PBE+D3(BJ) predicts that a (10-10)-oriented InGaO3 II surface (11.5 Å thick layer) (remark: doubtful: it includes the strain energy of another functional's geometry) has a surface energy of 1.24 J/m². DFT (PBEsol) gives an O-on-C substitution (O_C) (site 3 of 3) in rhombohedral Hf8C5 (space group No. 166) (1 of 10 replaced) an a of 6.501 Å, a lattice constant c of 15.76 Å, an avg. dopant–NN distance (6 neighbors) of 2.310 Å and a volumetric strain based on volume per atom of -0.856 %. DFT (PBEsol) gives a (010)-oriented monoclinic Co2AgCu surface (space group No. 8) (7.7 Å thick layer) a workfunction of 4.40 eV. When CrSi2 (P6222) is measured, a = 4.42, c = 6.35 Å (C40). DFT (PBE) gives hexagonal CrSi2 an a of 4.405 Å and a lattice constant c of 6.361 Å. When CoP (Pnma) is measured, the volume is 11.66 Å³/atom (diffraction). DFT (PBEsol) predicts that orthorhombic CoP has a volume of 11.1 A^3/atom. DFT (PBEsol) gives a (11-20)-oriented trigonal In3NPAs surface (space group No. 156) (6.0 Å thick layer) a VBM depth below vacuum of 5.00 eV. DFT (PBE) predicts that a Si-on-As substitution (Si_As) (next to 4 Nb and 2 Ta) in orthorhombic ordered Ta0.25Nb0.75As0.5P0.5 (space group No. 25) (x_Si = 25%) (remark: doubtful) has an average DOS within approximately ±0.4 eV of the Fermi level of 0.363 states/eV per atom. GFN1-xTB (tight binding) gives tetragonal ordered AlP0.25Sb0.25As0.5 (space group No. 82) a transverse elastic wave velocity in the polycrystal of 2.690 km s⁻¹ and a θ_D from elastic constants of 318.7 K. MACE-MPA-0 (machine-learned potential) predicts that a neutral missing P atom (V_P) (site 1 of 2) in orthorhombic ordered GaP0.75As0.25 (space group No. 38) (relative to the pure elements, supercell of 32 atoms) has an E_f of 2.60 eV. DFT (PBE) gives the (001) surface of η-AuSn4 (space group Ccce) (12.9 Å film) a workfunction of 4.20 eV. DFT (LDA) predicts that a (100)-oriented beta-GaAlO3 surface (space group No. 12) (17.9 Å thick layer) has a VBM depth below vacuum of 7.43 eV. PBE+D2 gives corundum V2O3 a net magnetic moment μ of 0.44 μB/atom. Experimentally, Cd0.25Zn0.75S (alloy, P63mc) has a band gap of 3.2 eV (film, optical absorption). PBE0@PBE predicts that a Hg-on-Zn substitution (Hg_Zn) in cubic ordered Cd0.25Zn0.75S (space group No. 215) (1 of 12 replaced) has a calculated widest gap in the density of states around E_F of 3.193 eV and a calculated HOMO-LUMO energy gap ΔE_HL of 3.193 eV. DFT (PBEsol) gives a (110)-oriented tetragonal RuRh2Co2 surface (space group No. 139) (5.6 Å thick layer) an average DOS within approximately ±0.2 eV of the Fermi level of 1.492 states/eV per atom, a spin polarization around the Fermi energy of -23.55 % and a largest atomic spin magnetic moment of 1.876 μB. MACE-MPA-0 (machine-learned potential) predicts that a (010)-oriented orthorhombic NaLaNi2O4 surface (space group No. 38) (9.1 Å thick layer) has a surface energy of 0.69 J/m². DFT (PBEsol) predicts that a (100) film of VReSi4 (about 8 Å thick ({001} on the underlying tetragonal axes), with Sn for the outermost Si) has a ⟨d_NN⟩ of 2.645 Å, a distance between the outermost atomic planes of 7.650 Å and a nearest-neighbour distance from a substitution site to the rest of the slab of 2.953 Å. DFT (LDA) predicts that a (11-20)-oriented hexagonal HfWN2 surface (space group No. 187) (8.8 Å thick layer) (remark: doubtful: it includes the strain energy of another functional's geometry) has a surface energy of 2.83 J/m². HSE06@PBE gives the (010) surface of InGaPAs (space group Cm) (8.1 Å film) a calculated direct band gap of 1.957 eV. DFT (PBE) gives a (100)-oriented tetragonal LaCu2Si2 surface (space group No. 139) (6.2 Å thick layer) (remark: doubtful) an average DOS within approximately ±0.2 eV of the Fermi level of 0.609 states/eV per atom. hybrid DFT (HSE06) predicts that a (110)-oriented tetragonal Ba2S3 surface (space group No. 109) (8.6 Å thick layer) has a calculated energy band gap of 3.11 eV. DFT (r2SCAN) predicts that C substituting for N (site 3 of 3) in TaNb4N5 (space group P-6m2) (20% C) has an a of 2.970 Å, a lattice constant c of 14.35 Å, an avg. dopant–NN distance (6 neighbors) of 2.225 Å and a volumetric strain based on volume per atom of 1.085 %. PET-OMat-S (machine-learned potential) predicts that a (001)-oriented trirutile Fe2TeO6 surface (17.9 Å thick layer) (remark: not the ground state) has a surface energy of 1.28 J/m². LAK predicts that rhombohedral ZrSiC2 (space group No. 160) has a directionally averaged hole effective mass (harmonic mean) of 0.760 m_0. DFT (PBE) predicts that tetragonal ordered Ba0.5Sr0.5Hf0.5Zr0.5O3 (space group No. 82) has a volume of 14.5 A^3/atom.